First-principles data

Calculations on Fe5CoNi4 [C2/m] (+2.25% shear strain between [010] and [001]) with PBE yield a mean distance to the nearest neighbour of 2.493 Å, a shortest distance from Co to its first shell of neighbours of 2.491 Å and a longest distance from Co to its first shell of neighbours of 2.579 Å. Calculations on ordered CsSn0.5Ge0.5Br3 [P4/m] (+1.6% biaxial strain in the (100) plane) with PBEsol yield a computed band gap of 0.26 eV. When unstrained CsSn0.5Ge0.5Br3 (alloy, Pm-3m) is measured, the band gap is 1.9 eV (diffuse reflectance).